Calculated properties

LiCu4PAs2 (space group P4/mmm)
functional: PET-OMAD-S (machine-learned potential)
average volume per atom: 18.7 Å^3/atom

tetragonal Cu2InAlSe4 (space group I-4, tetragonal)
functional: BLYP+D3
average volume per atom: 23.5 Å^3/atom

tetragonal MnCdO2 (space group P4/mmm, tetragonal)
functional: PBE
remark: not the ground state
average volume per atom: 12.6 Å^3/atom

monoclinic Pt2Ni2GeSi3 (space group Pm, monoclinic), under biaxial strain of -0.8% in the (100) plane
functional: PET-OMat-S (machine-learned potential)
average volume per atom: 14.1 Å^3/atom

orthorhombic ZnB4Ge (space group Pmmm, orthorhombic), under an applied pressure of 6 GPa
functional: PBEsol
average volume per atom: 9.1 Å^3/atom

B2 TiRu (space group Pm-3m), -0.8% biaxial strain in the (001) plane
functional: PET-OMAD-S (machine-learned potential)
average volume per atom: 13.9 Å^3/atom
measured: unstrained TiRu (Pm-3m): volume 14.47 Å³/atom (diffraction)

trigonal GeSi11 (space group P3m1, trigonal)
functional: GFN1-xTB (tight binding)
average volume per atom: 22.1 Å^3/atom

rhombohedral BaHfSiCl (space group R3m, rhombohedral)
functional: PET-MAD-S 1.6 (machine-learned potential)
average volume per atom: 26.6 Å^3/atom

cubic manganese hexafluorozirconate
functional: MACE-MPA-0 (machine-learned potential)
average volume per atom: 18.3 Å^3/atom

cubic K2AgLuCl6 (space group Fm-3m, cubic), under an applied pressure of 4 GPa
functional: PBE+D3(BJ)
average volume per atom: 25.7 Å^3/atom

monoclinic Hf3SiO8 (space group P2/m, monoclinic)
functional: PBEsol
remark: doubtful
average volume per atom: 11.2 Å^3/atom

rhombohedral Ga4C (space group R-3m, rhombohedral)
functional: LDA
average volume per atom: 14.7 Å^3/atom